Simulation summary

r2SCAN, from the optical spectrum predicts that Ti4GaC3 [P63/mmc] has a free-carrier plasma frequency ωp of 3.15 eV.
r²SCAN predicts that PbAs₂O₆ [No. 162] has an incompressibility of 130 GPa.
r²SCAN gives a (131)-oriented surface of Nb₄SiC₂ [No. 63] a specific surface energy of 2.3 J m⁻².
r²SCAN gives Zn₂SiO₄ phase III a net magnetic moment μ of 0.0 μB per atom.
Meep, on r2SCAN+rVV10 with the gap of HSE06 gives ZnSnSbP [Cc] a wire-grid polarizer extinction ratio at 193 nm of 16.6 dB and a transmission of the wire grid at 193 nm of 32 %.
optB86b-vdW gives Pt2Te3 [R-3m] a D_calc of 10.64 g/cm3, a formation energy ΔEcp relative to the most competing phases of -2 meV per atom and a N(EF) of 0.29 per eV per atom.
r2SCAN0, of the electrons alone, at long wavelengths gives HfYF₇ [No. 4] a linear birefringence of 0.010 and a refractive index n of 1.439.
r2SCAN+rVV10 gives BiSrO₃ [No. 14] a mean atomic volume of 15 Å³ per atom. In experiments on it, the volume is 15.38 Å³/atom (diffraction).
r²SCAN predicts that Nb₃LaSr₃O₁₂ [No. 146] has a ΔEf of -3.3 eV atom⁻¹.
r²SCAN gives a (001)-oriented surface of Nb₃Ca₂LiO₁₀ [No. 14] a VBM depth below vacuum of 5.5 eV.
r²SCAN predicts that W₂Y₂C₃ [No. 12] has a G of 117 GPa and a Young's modulus of elasticity of 288 GPa.
r²SCAN gives La₂CaTe₄ [No. 122] an electronic part of the relative permittivity at the r²SCAN level of 9.63.
r2SCAN with independent particles and HSE06's gap predicts that Cs2SnP2 [Ibam] (gap: HSE06, wavelength: 589, thickness: 500) has a difference in optical absorption threshold between polarizations of 0.07 eV, an abs. coeff. (589 nm) of 0.00 per μm, a photovoltaic efficiency limit for an absorber thickness of 500 nm of 10.0 % and an ion-clamped dielectric constant within the independent-particle approximation (IPA) of 5.75.
AMSET without the carriers' screening of phonons (r2SCAN's bands fitted to HSE06's, without spin-orbit coupling) gives Mg₃SeS₂ [No. 164] (temperature: 600, bands: hse06, carriers: holes, doping: 19) a μh (AMSET, 600 K) of 4 cm²/(V s), a second-best-axis μp at 600 K computed with AMSET of 6 cm²/(V s), a polar optical phonon (POP) fraction of intrinsic hole scattering at 600 K of 87 %, a Fröhlich scattering rate for holes in the pristine material at 600 K of 367.2 per ps, a hole mobility at p = 10¹⁹ cm⁻³ and 600 K (AMSET) of 4 cm²/(V s) and a hole conductivity σp from AMSET (10¹⁹ holes/cm³, 600 K) of 6 S/cm.
HSE06 gives Li2ZnSiTe4 [I-42m] a mean atomic volume of 29 Å³ per atom.
r2SCAN+rVV10 predicts that InMg₂CuSe₄ [No. 8] has a r2SCAN-BTE phonon thermal conductivity at 300 K, maximised over all directions of 4.51 W m-1 K-1.